DFT results

In experiments on Lu2Si2O7 (C2/m), the optical gap is 7.15 eV (10 K, exciton peak in synchrotron VUV luminescence excitation). When beta-Lu2Si2O7 is calculated with HSE06, the calculated minimum direct band gap is 6.52 eV.

We ran r²SCAN+rVV10 on KCa7GaSn6Te7O42 [P3, trigonal] and found that its shear modulus of elasticity is 46 GPa and its E-modulus is 120 GPa.

When CaSb2O4 [C2/m, monoclinic] is calculated with r2SCAN, the volume per atom is 17.3 Å^3/atom.

When ThCd3P2Se2 [R3m, rhombohedral] is calculated with r2SCAN, the high-frequency dielectric constant ε∞ (r2SCAN) is 8.69.

We ran r²SCANh on CsCa8Ga9Ta2Si6TeO42 [P1, triclinic] and found that its calculated Eg is 4.48 eV.

We ran r²SCAN+rVV10 on W3Mo2O15 [P21/m] and found that its K0 is 71 GPa.

We ran HSE06 on CsTa2O5F [Pna2_1, orthorhombic] and found that its calculated Eg is 5.44 eV.

Experiment gives Na2S2O7 (P-1) a volume of 12.47 Å³/atom (diffraction). We ran r2SCAN on Na2S2O7 [C2/c, monoclinic] and found that its volume per atom is 12.1 Å^3/atom.